Simulation summary

r2SCAN predicts that monoclinic Ba2Pt(OH)2S2 in C2/m, #12 has a net spin moment of 0.00 μB/atom. r2SCAN gives cubic Ag4Ir4O13 in F-43m, #216 a D_calc of 9.15 g/cm3, an energy above the convex hull of competing phases of 54 meV atom⁻¹, a cohesive energy of the solid of 4.23 eV atom⁻¹ and a density of states at the Fermi level of 0.55 per eV per atom. r2SCAN predicts that tetragonal Ti4NiBi2 in I4/mcm, #140 has a bulk elastic modulus of 89 GPa. r2SCAN+rVV10 predicts that rhombohedral BiSb in R3m, #160 has a rigidity modulus of 22 GPa and a tensile modulus of 56 GPa. r2SCAN predicts that the (011) orthorhombic LiB6C surface in Amm2, #38 (remark: may be polar) has a specific surface energy of 2.87 J/m². r2SCAN+rVV10 predicts that monoclinic SrN in C2/m, #12 has a maximum local magnetic moment of 0.25 μ_B, a μ_0M_s of 0.00 T and an energy by which FM order is favored over the best competing order of -66 meV per magnetic atom. r2SCAN gives SrNd2Ga2O7 in Cmcm a rigidity modulus of 81 GPa and a tensile modulus of 209 GPa. r2SCANh predicts that monoclinic AgZn7Ta16O48 in Cm, #8 has a D_calc of 8.46 g/cm3 and an energy above the convex hull of competing phases of 31 meV atom⁻¹. DD-RSH-CAM with spin-orbit coupling gives kyawthuite (BiSbO4) a calculated band-gap energy of 4.90 eV. r2SCAN predicts that monoclinic YHf7S12 in C2/m, #12 has a bulk elastic modulus of 80 GPa. r2SCAN predicts that the (001) surface of NaSr7Ir4Ta4O24 in P1 has a specific surface energy of 1.38 J/m². As measured, Sr3Ir2O7 (C2/c) has an ordered moment of 0.36 μB (monoclinic bilayer Ruddlesden-Popper, single crystal, for Ir, neutron diffraction). r2SCAN gives monoclinic Sr3Ir2O7 in C2/c, #15 a maximum local magnetic moment of 0.35 μ_B, a μ_0M_s of 0.00 T and an energy by which FM order is favored over the best competing order of -4 meV per magnetic atom.